{"compound": "Li2NaRbTe2", "space_group": "P4mm, no. 99", "method": "DFT (LDA)", "average electron effective mass [mₑ]": 0.23}
{"compound": "Hf2N2Te", "space_group": "Immm, no. 71", "method": "DFT (PBEsol)", "speed of sound (shear waves, polycrystal) [km s⁻¹]": 2.477, "θ_D from elastic constants [K]": 310.7}
{"compound": "InNTi3", "space_group": "Cmmm, no. 65", "method": "DFT (PBEsol)", "θ_D from elastic constants [K]": 446.7}
{"compound": "half-Heusler RhScTe", "method": "rev-vdW-DF2", "lowest zone-center optical phonon frequency (negative if imaginary) [1/cm]": 171.2}
{"compound": "Cu2LaS4Y", "space_group": "P-3m1, no. 164", "method": "hybrid DFT (HSE06)", "calculated E_gap [eV]": 3.02}
{"compound": "Br2CuLi4N", "space_group": "Immm, no. 71", "method": "hybrid DFT (HSE06)", "calculated E_gap [eV]": 2.49}
{"compound": "BaAg2Ga", "space_group": "R-3m", "method": "MS-B86bl", "calculated E_gap [eV]": 0.00}
{"compound": "Cd4HgS4Te", "space_group": "I-4m2, no. 119", "method": "DFT (r2SCAN)", "calculated direct gap E_g,dir [eV]": 0.662}
{"compound": "Ge2Ta", "space_group": "P6222, no. 180", "method": "hybrid DFT (HSE06)", "volume per atom [Å3/atom]": 16.0, "expt.": "volume 15.79 Å³/atom (diffraction)"}
{"compound": "SnZn4Se5", "space_group": "Imm2", "method": "hybrid DFT (HSE06)", "calculated E_gap [eV]": 1.41}
{"compound": "rock-salt NZr", "space_group": "Fm-3m, no. 225", "system": "+1.6% biaxial strain in the (110) plane", "method": "OFR2", "DOS near E_F (about ±0.2 eV) [states/eV per atom]": 0.336, "mean Fermi speed [10⁵ m/s]": 9.903, "energy relative to the unstrained structure [meV/atom]": 8.633, "average in-plane stress (σ_xx + σ_yy)/2 (tensile > 0) [GPa]": 7.474}
{"compound": "ClI2In2Na", "space_group": "C2/c, no. 15", "method": "DFT (PBEsol)", "average electron effective mass [mₑ]": 0.38}